Simulation summary

Q: What does DFT (PBEsol) give for Ni3PtMo4 (P4/mmm)?
A: The calculated density is 11.78 g/cm³, the ⟨d_NN⟩ is 2.617 Å, the a-axis lattice constant is 3.707 Å, the c is 7.742 Å and the average of the 12 shortest interatomic distances from the Mo site is 2.661 Å.

Q: What does DFT (PBEsol) give for InB2N2Sb (Cm)?
A: The calculated density is 4.982 g/cm³, the ⟨d_NN⟩ is 1.723 Å, the a-axis lattice constant is 9.703 Å, the cell length b is 2.630 Å, the c is 7.763 Å and the ∠(a, c) of the conventional cell is 105.7 °.

Task: estimate the DFT (PBEsol) result for MgCuZn2 (Fm-3m).
Answer: calculated density 6.394 g/cm³, ⟨d_NN⟩ 2.642 Å, a-axis lattice constant 6.101 Å and average of the 8 shortest interatomic distances from the Cu site 2.642 Å

Task: estimate the DFT (PBEsol) result for Ta (Fm-3m).
Answer: calculated density 16.45 g/cm³, ⟨d_NN⟩ 2.956 Å, a-axis lattice constant 4.181 Å and average of the 12 shortest interatomic distances from the Ta site 2.956 Å
Experiment gives Ta (Im-3m) a density of 16.65 g/cm³ (initial density of shock-compression samples).

Q: What does DFT (PBE) give for AlScN2 (Pmn21) (Pm order with 50% unlike pairs)?
A: The calculated density is 3.397 g/cm³ and the ⟨d_NN⟩ is 1.952 Å.

Task: estimate the DFT (PBE) result for antiperovskite ZnMn3C (Pm-3m) (spins alternating (111) planes).
Answer: calculated density 7.104 g/cm³ and ⟨d_NN⟩ 2.073 Å

Q: What does DFT (PBEsol) give for BaAlGaO3Cl2 (P-62c)?
A: The calculated density is 4.455 g/cm³, the ⟨d_NN⟩ is 2.126 Å, the a-axis lattice constant is 5.481 Å, the c is 10.11 Å and the average of the 2 shortest interatomic distances from the Cl site is 2.529 Å.

Q: What does r2SCAN meta-GGA give for Cs2GeSe3 (C2/m)?
A: The calculated density is 4.104 g/cm³, the ⟨d_NN⟩ is 2.766 Å, the a-axis lattice constant is 14.42 Å, the cell length b is 7.491 Å, the c is 10.47 Å and the ∠(a, c) of the conventional cell is 124.5 °.
In experiments on Cs2GeSe3 (monoclinic), the density is 4.232 g/cm³ (single crystal, calculated from X-ray cell).

Q: What does DFT (PBEsol) give for TiTaSi4 (F222)?
A: The calculated density is 6.713 g/cm³, the ⟨d_NN⟩ is 2.531 Å, the a-axis lattice constant is 4.777 Å, the cell length b is 8.249 Å, the c is 8.566 Å and the average of the 10 shortest interatomic distances from the Ta site is 2.682 Å.

Q: What does DFT (PBE) give for Ti2LaNaO6 (I-42m)?
A: The calculated density is 4.988 g/cm³, the ⟨d_NN⟩ is 2.078 Å, the a-axis lattice constant is 5.470 Å, the c is 7.870 Å and the average of the 6 shortest interatomic distances from the Ti site is 1.968 Å.

Task: estimate the DFT (PBEsol) result for zinc-blende GaN (F-43m) (+1.2% biaxial strain in the (110) plane).
Answer: calculated density 6.011 g/cm³, ⟨d_NN⟩ 1.953 Å, shortest Ga–neighbor distance in the first coordination shell 1.953 Å, d_max from Ga to its first coordination shell 1.964 Å and lattice strain Δd/d_0 of the (110) planes -0.635 %
Measurements on unstrained GaN (zincblende, F-43m) find a density of 6.095 g/cm³.

Task: estimate the r2SCAN meta-GGA result for Cd5SeTe4 (R3m).
Answer: calculated density 5.632 g/cm³, ⟨d_NN⟩ 2.783 Å, a-axis lattice constant 4.581 Å, c 56.04 Å and average of the 4 shortest interatomic distances from the Cd site 2.805 Å

Task: estimate the DFT (PBEsol) result for FeO (P42/mmc) (remark: not the ground state).
Answer: calculated density 6.139 g/cm³, ⟨d_NN⟩ 1.887 Å, a-axis lattice constant 2.733 Å, c 5.205 Å and average of the 4 shortest interatomic distances from the Fe site 1.887 Å
As measured, FeO (cubic, Fm-3m) has a density of 6 g/cm³ (298 K).

Q: What does DFT (PBEsol) give for BiLiBr6 (R-3)?
A: The calculated density is 5.083 g/cm³, the ⟨d_NN⟩ is 2.663 Å, the a-axis lattice constant is 6.634 Å, the c is 17.88 Å and the average of the 2 shortest interatomic distances from the Br site is 2.702 Å.

Task: estimate the r2SCAN meta-GGA result for BiZnCaF (P4/nmm).
Answer: calculated density 6.642 g/cm³, ⟨d_NN⟩ 2.595 Å, a-axis lattice constant 4.223 Å, c 9.346 Å and average of the 8 shortest interatomic distances from the Zn site 2.884 Å

Task: estimate the DFT (PBEsol) result for double perovskite WNiBa2O6.
Answer: calculated density 7.844 g/cm³, ⟨d_NN⟩ 2.132 Å, a-axis lattice constant 8.038 Å and average of the 12 shortest interatomic distances from the Ba site 2.843 Å
Experiment gives it a = 8.06 Å (powder, diffraction).